Calculated properties

- Zn2Ge2P2SbAs [P1, no. 1]: DD-RSH-CAM+SOC computed lowest direct bandgap 1.103 eV
- CaMg2P2O8 [R-3, no. 148]: B3LYP computed lowest direct bandgap 7.800 eV
- HfZr2SiC4 [P3m1, no. 156]: hybrid DFT (HSE06) computed lowest direct bandgap 1.696 eV
- KRbNaBiF6 [F-43m, no. 216]: N12-SX computed lowest direct bandgap 6.562 eV, mh* (harmonic average over directions) 5.402 m_0
- Bi2ScAlO6 [R3, no. 146], (0001) plane strained biaxially by +1.5%: r²SCAN+D3(BJ) computed lowest direct bandgap 3.498 eV
- KAgSnCl6 [P312, no. 149]: hybrid DFT (HSE06) computed lowest direct bandgap 3.416 eV
- Cs2La2SSe3 [P3m1, no. 156]: DD-r²SCANH computed lowest direct bandgap 4.055 eV
- molybdenum(VI) oxide (MoO3) [Cc, no. 9]: TASK computed lowest direct bandgap 2.679 eV [experiment: MoO3 (orthorhombic alpha-MoO3, Pnma): smallest direct gap = 3.2 eV (nanostructure, diffuse reflectance spectroscopy)]
- rock-salt magnesium telluride, (111) plane strained biaxially by +4.5%: M06-SX computed lowest direct bandgap 2.421 eV [experiment: unstrained MgTe (F-43m): band gap = 3.5 eV (quoted in the Experimental column of Table 1)]
- CdZn2Se3 [P3m1, no. 156], at 4.5 gigapascals: HISS computed lowest direct bandgap 2.467 eV
- magnesium metaphosphate (MgP2O6) [P-31m, no. 162]: HSE12s computed lowest direct bandgap 9.090 eV
- HfSn2S3Se3 [P3m1]: TM computed lowest direct bandgap 1.421 eV